DFT results

| crystal | symmetry | case | method | remark | formation enthalpy [eV atom⁻¹] | observed |
|---|---|---|---|---|---|---|
| orthorhombic Mo1 O6 W1 | Cmm2 | - | LAK | doubtful: it includes the strain energy of another functional's geometry | -2.28 | - |
| V5Ni4Si4 | I4/m | - | PBE | - | -0.50 | - |
| cubic Mg1 Mn4 O8 | F-43m | - | PBE | - | -1.79 | - |
| trigonal Cr1 N6 Nb4 Zr1 | P3m1 | - | PBE | doubtful: it includes the strain energy of another functional's geometry | -1.04 | - |
| CuSe | P42/mmc | - | LDA | - | -0.05 | CuSe (α, P63/mmc): formation enthalpy = -39.5 kJ/mol (298 K) |
| tetragonal Ge1 Hf1 O4 | P4/nbm | - | PBEsol | - | -2.63 | - |
| hexagonal Fe1 S4 Ta1 | P-6m2 | - | SCAN | doubtful: it includes the strain energy of another functional's geometry | -0.73 | - |
| trigonal Al1 As1 Ga2 P2 | P3m1 | - | r²SCAN | - | -0.57 | - |
| hexagonal C1 K6 Te1 | P-6m2 | - | MACE-MPA-0 (machine-learned potential) | - | 0.22 | - |
| trigonal Al1 Ga2 In3 N6 | P3m1 | - | PET-OMat-S (machine-learned potential) | - | -0.31 | - |
| monoclinic In1 N6 Sc4 Y1 | Pm | - | r²SCAN | - | -1.74 | - |
| Pr2CrC2 | Pnma | - | PBE | - | -0.10 | - |
| orthorhombic Al3 Cu2 In1 | Fmm2 | - | MACE-MPA-0 (machine-learned potential) | - | -0.06 | - |
| cubic O6 Pb2 Sn1 Ta1 | Fm-3m | - | LDA | doubtful: it includes the strain energy of another functional's geometry | -2.03 | - |
| Mo2 S6 W1 | - | two-dimensional structure | PBE | - | -0.87 | - |
| tetragonal In1 N2 Y1 | P4/mmm | - | PBEsol | - | -0.82 | - |
| orthorhombic O6 Pb2 Sc1 Ta1 | Imm2 | Pmm2-type order, 100% pairs of dissimilar atoms | PBE | doubtful: it includes the strain energy of another functional's geometry | -2.37 | - |
| trigonal Ga1 N2 Sc1 | P3m1 | - | SCAN | doubtful: it includes the strain energy of another functional's geometry | -1.17 | - |
| GeTi2O6 | C222 | - | PBEsol | - | -2.52 | - |
| orthorhombic Hg1 Se1 Te1 Zn1 | Amm2 | - | PBEsol | - | -0.14 | - |
| orthorhombic B3 N1 P2 | Imm2 | - | PBE | doubtful: it includes the strain energy of another functional's geometry | -0.36 | - |
| AuCu3-type YPd3 | - | - | r2SCAN+rVV10 | - | -0.89 | formation enthalpy = -316 kJ/mol (give or take 0.067, by direct synthesis calorimetry) |
| Ho3Ni3Sb4 | I-43d | - | PBE | - | -0.79 | - |
| orthorhombic Ge1 O4 Zr1 | Pmmn | - | PBE | doubtful: it includes the strain energy of another functional's geometry | -2.23 | - |
| rhombohedral Cs1 H6 Hf1 K1 O6 | R3 | - | SevenNet-0 (machine-learned potential) | - | -1.74 | - |
| trigonal Ge1 O8 Si3 | P3m1 | - | WC | doubtful: it includes the strain energy of another functional's geometry | -2.47 | - |
| rhombohedral Bi1 Na1 O2 | R-3m | - | WC | - | -1.38 | - |
| Sn2Ge5Si | R3m | - | rVV10 | doubtful: it includes the strain energy of another functional's geometry | 0.09 | - |
| monoclinic Nb1 S4 Se4 Sn3 | Pm | - | r²SCAN | doubtful: it includes the strain energy of another functional's geometry | -0.36 | - |
| TiRh3 | Pm-3m | - | PET-OMat-S (machine-learned potential) | - | -0.63 | - |
| LiGaS2 | R3m | - | SevenNet-0 (machine-learned potential) | - | -0.91 | - |
| monoclinic Al2 As1 Ga2 N3 | Pm | - | PET-OMAD-S (machine-learned potential) | - | -0.62 | - |